First-principles data

| compound | space group | case | theory | remark | result | experiment |
|---|---|---|---|---|---|---|
| Zn$_2$YGe$_2$ | Cmcm | (001) slab, 4.0 Å thick film | HISS | doubtful | work function 4.47 eV | - |
| AgSCO$_3$F$_3$ | R-3 | - | rev-vdW-DF2 | - | volume 14.2 Å³ per atom | volume = 14.78 Å³/atom (100 K, diffraction) |
| Rh2O3(II)-type Fe$_2$O$_3$ | Pbcn | Cl substitutional on O (Cl$_{O}$) (site 1 of 2), 1-in-24 replacement | r2SCAN+rVV10 | doubtful: the moment doesn't fit the electron count, so bands are partly filled on this k-mesh | net spin moment of the cell 77.19 μB; largest spin moment on one atom 4.056 μB | - |
| PdP$_3$ | Im-3 | - | DFT (PBEsol) | - | density of states within about 0.4 eV of the Fermi level 0.384 states/eV per atom | - |
| Mg2Au3Ag4 | C2/m | neutral Ag vacancy (next to 4 Ag, 4 Au and 4 Mg), 36-atom cell | r2SCAN meta-GGA | - | density of states within about 0.4 eV of the Fermi level 0.274 states/eV per atom | - |
| Zn$_2$ZrSc | Fm-3m | (110) slab, 4.7 Å thick film | DFT-LDA | doubtful | density of states within about 0.2 eV of the Fermi level 1.392 states/eV per atom | - |
| MgZr3Ir2NiAlGa | Pm | - | DFT-LDA | - | density of states within about 0.4 eV of the Fermi level 0.601 states/eV per atom | - |
| BaYIn2 | P4/mmm | neutral Ba vacancy, 32-atom cell, from the pure elements | OFR2 | doubtful: it includes the strain energy of another functional's geometry | formation energy 1.88 eV | - |
| Sn$_3$ZnTi$_{12}$ | Im-3m | - | r2SCAN meta-GGA | - | calculated band gap 0.00 eV | - |
| PdCoZr$_4$ | P4/mcc | (101) slab, 6.2 Å thick film | r2SCAN+rVV10 | - | work function 3.67 eV | - |
| Al$_7$GaLa$_2$ | P-4m2 | neutral Al vacancy (V$_{Al}$) (site 2 of 5), calculated in a cell of 30 atoms | MS1 | - | density of states within about 0.4 eV of the Fermi level 0.438 states/eV per atom | - |
| Cs2Ag2ZrS3Se | P1 | - | DD-PBE0 | - | calculated widest gap near the Fermi level 3.552 eV; calculated gap between filled and empty levels 3.552 eV | - |
| Ga$_2$Ca$_3$Ge$_4$ | C2/m | (010) slab, 4.1 Å thick film | DFT (PBEsol) | - | ionization potential 3.81 eV | - |
| TiCsSeS$_2$ | P-1 | (110) slab, 13.7 Å thick film | DFT-LDA | doubtful: it includes the strain energy of another functional's geometry | surface energy 0.72 J/m² | - |
| TiBaO$_3$ | C222$_1$ | Sb substitutional on Ti (Sb$_{Ti}$) (site 2 of 2), 1-in-6 replacement | r2SCAN meta-GGA | - | lattice constant a 5.758 Å; lattice constant b 9.973 Å; lattice constant c 14.05 Å; mean distance from the doped site to its 6 nearest neighbours 1.989 Å; change in volume per atom 0.959 % | - |
| SnGe$_2$Se$_2$Te | Cmc2$_1$ | (110) slab, 11.4 Å thick film | HSE06 hybrid DFT | - | calculated band gap 1.23 eV | - |
| AlCo$_2$Zr$_2$ | P4/mbm | neutral O interstitial defect (O$_{i}$), calculated in a cell of 30 atoms | DFT (PBEsol) | - | density of states within about 0.4 eV of the Fermi level 0.838 states/eV per atom | - |
| Ti$_2$Se$_3$ | R-3c | (10-11) slab, 10.3 Å thick film | r2SCAN meta-GGA | - | mean distance to the nearest neighbour 2.472 Å; distance between the film's outermost nuclei 11.06 Å; shortest distance between two atoms 2.367 Å | - |
| PtZnLa$_2$O$_6$ | R-3 | - | r2SCAN+rVV10 | - | calculated widest gap near the Fermi level 2.232 eV; calculated gap between filled and empty levels 2.232 eV | - |
| Zn$_7$S$_6$Te | R3m | neutral S vacancy (V$_{S}$) (site 6 of 6), calculated in a cell of 42 atoms | HSE06 hybrid DFT | - | calculated widest gap near the Fermi level 0.784 eV; calculated gap between filled and empty levels 0.784 eV | - |
| SnInCu$_2$ | Pmmn | (001) slab, 14.2 Å thick film | DFT-LDA | - | work function 4.19 eV | - |
| IrMo | P4/mmm | (110) slab, 7.7 Å thick film | r2SCAN+SOC | - | surface energy 3.35 J/m² | - |
| AlFe$_2$Ge | Pm-3m | As substitutional on Ge (As$_{Ge}$) (site 1 of 2), 1-in-8 replacement | PBEsol+DMFT | - | largest lasting moment of a d shell in the paramagnet 0.248 μB; largest instantaneous moment of a d shell 1.650 μB | - |
| L21 AlFeCo$_2$ | - | W substitutional on Al (W$_{Al}$), 1-in-8 replacement | MS-B86bl | - | density of states within about 0.4 eV of the Fermi level 0.249 states/eV per atom; spin polarisation near the Fermi level 50.25 %; net spin moment of the cell 43 μB; largest spin moment on one atom 2.895 μB | - |
| BaTaO3 | Pm-3m | - | HSE06 hybrid DFT | - | density of states within about 0.4 eV of the Fermi level 0.201 states/eV per atom; shear modulus (Hill average) 98.43 GPa; Young's modulus (Hill average) 253.4 GPa; elastic constant C11 379.6 GPa; elastic constant C12 107.8 GPa; elastic constant C44 79.14 GPa | - |
| FeCa$_3$N$_3$ | Cmcm | (001) slab, 5.0 Å thick film | r2SCAN meta-GGA | - | net magnetic moment 0.43 μB per atom | - |
| ZnCuMg$_4$ | - | (100)-oriented slab, ~13 Å thick, outermost Mg replaced by Cd | DFT (PBEsol) | - | work function 4.08 eV | - |
| CuY$_2$Te | Cmcm | (010) slab, 11.2 Å thick film | WC | - | work function 3.74 eV | - |
| Y4Au3Zn | P4/mmm | - | PET-OMat-S (machine-learned potential) | - | elastic constant C44 32.66 GPa; Poisson's ratio (Hill average) 0.324; longitudinal speed of sound in a polycrystal 3.542 km/s; transverse speed of sound in a polycrystal 1.806 km/s; elastic Debye temperature 211.1 K | - |
| BiCo$_2$O$_6$ | P-31m | - | DFT-LDA | - | density of states within about 0.2 eV of the Fermi level 0.666 states/eV per atom; spin polarisation near the Fermi level -46.25 %; largest spin moment on one atom 0.496 μB | - |
| Bi$_2$Ni | Pa-3 | Pb substitutional on Bi (Pb$_{Bi}$), 1-in-16 replacement | HSE06 hybrid DFT | doubtful: it includes the strain energy of another functional's geometry | substitution energy 0.29 eV | - |
| CoZrSiGe | R3m | As substitutional on Si (As$_{Si}$), x_As = 25% | LDA+SOC | - | density of states within about 0.4 eV of the Fermi level 0.532 states/eV per atom | - |